Experimentally, AlAs (zincblende, F-43m) at ambient pressure has a band gap of 2.13 eV (300 K).
Task: estimate the DFT (PBEsol) result for zinc-blende AlAs (F-43m) (at 1 GPa).
Answer: calculated VBM–CBM gap 1.31 eV

Q: What does B3LYP give for tetragonal NaAuSe (P4/nmm, No. 129) (in the unit cell of NaAgSe) (remark: doubtful: the run may have ended in a false, metastable or unconverged electronic or spin state)?
A: The calculated VBM–CBM gap is 0.00 eV.

Task: estimate the DFT (PBEsol) result for Pb2STe (C2/m) (+3% uniaxial strain along [001]).
Answer: calculated VBM–CBM gap 0.27 eV

Q: What does DFT (PBEsol) give for rhombohedral YAl$_{3}$O$_{6}$ (R3, No. 146)?
A: The calculated VBM–CBM gap is 4.99 eV.

Q: What does r2SCAN meta-GGA give for monoclinic Ga$_{4}$Al$_{4}$N$_{7}$As (Pm, No. 6)?
A: The calculated VBM–CBM gap is 0.00 eV.

Q: What does r2SCAN meta-GGA give for orthorhombic Pb$_{3}$HfTi$_{2}$O$_{9}$ (Cmmm, No. 65)?
A: The calculated VBM–CBM gap is 2.46 eV.

Q: What does HSEsol give for monoclinic Cd$_{2}$Sc$_{2}$InGaO$_{8}$ (C2/m, No. 12) (-1% isotropic strain within the (010) plane)?
A: The calculated VBM–CBM gap is 3.21 eV.

Task: estimate the GFN1-xTB (tight binding) result for trigonal Mo$_{4}$S$_{5}$Se$_{3}$ (P3m1, No. 156) (+1.2% isotropic strain within the (0001) plane) (remark: doubtful: it relaxed to a cell whose proportions differ from the given one's by over 8%).
Answer: calculated VBM–CBM gap 0.15 eV

Task: estimate the mBJ result for ScInSi2O7 (C2).
Answer: calculated VBM–CBM gap 5.57 eV

Q: What does optB88-vdW give for Zr3ZnN (Cmcm)?
A: The calculated VBM–CBM gap is 0.00 eV.

In experiments on Ba0.5Sr0.5TiO3 (alloy, Pm-3m), the optical gap is 3.2 eV (film, spin-coated at 8000 rpm on Si, annealed at 850 C, Tauc plot from reflectance).
Q: What does GW (G0W0 from PBEsol) give for rhombohedral BST 50/50 (R3m, No. 160)?
A: The calculated VBM–CBM gap is 3.71 eV.

Task: estimate the SCAN result for cubic AuInAl (F$\bar{4}$3m, No. 216).
Answer: calculated VBM–CBM gap 0.00 eV

Task: estimate the PBE0 result for cubic Cs$_{2}$LiBiCl$_{6}$ (Fm$\bar{3}$m, No. 225) (at p = 4 GPa).
Answer: calculated VBM–CBM gap 5.24 eV

Q: What does HSE06@PBE give for trigonal Sn$_{3}$S$_{5}$Se (P3m1, No. 156) (at p = 1 GPa)?
A: The calculated VBM–CBM gap is 1.45 eV.

Q: What does DFT (PBEsol) give for monoclinic PdIn$_{4}$ (C2/m, No. 12)?
A: The calculated VBM–CBM gap is 0.00 eV.

Task: estimate the DFT (PBE) result for orthorhombic SrAl$_{2}$HfO$_{6}$ (Imm2, No. 44) (+0.8% isotropic strain within the (001) plane).
Answer: calculated VBM–CBM gap 4.10 eV

Measurements on GaP (P63mc) find a band gap of 2.19 eV (nanostructure, film, 10 K, photoluminescence excitation).
Task: estimate the DFT (PBEsol) result for 2H-gallium monophosphide.
Answer: calculated VBM–CBM gap 1.30 eV

Task: estimate the GW (G0W0 from PBE) result for orthorhombic WMoO$_{6}$ (Amm2, No. 38).
Answer: calculated VBM–CBM gap 2.56 eV

Task: estimate the HSE06@PBE result for trigonal Zn$_{4}$S$_{3}$Se (P3m1, No. 156).
Answer: calculated VBM–CBM gap 2.73 eV

Q: What does HSEsol give for tetragonal KLiTe (P4/nmm, No. 129) (+1.5% isotropic strain within the (001) plane)?
A: The calculated VBM–CBM gap is 3.25 eV.

Q: What does HSE06@PBE give for monoclinic Ca$_{4}$Se$_{3}$Te (Cm, No. 8)?
A: The calculated VBM–CBM gap is 3.30 eV.

In experiments on Fe3Se4 (C2/m), the band gap is 0 eV (metallic, no gap).
Task: estimate the r2SCAN meta-GGA result for monoclinic Fe3Se4 (C2/m) (spins alternating (010) planes).
Answer: calculated VBM–CBM gap 0.00 eV

Measurements on unstrained GaN (wurtzite, P63mc) find a band gap of 3.42 eV (300 K).
Task: estimate the GW (G0W0 from PBEsol) result for wurtzite GaN (P63mc) (+2.4% uniaxial strain along [1-100], other dimensions held).
Answer: calculated VBM–CBM gap 2.83 eV

Task: estimate the RPBE result for a 2D slab of GeSb$_{2}$SeTe$_{3}$ (biaxial strain ε$_{∥}$ = -2.4%).
Answer: calculated VBM–CBM gap 0.46 eV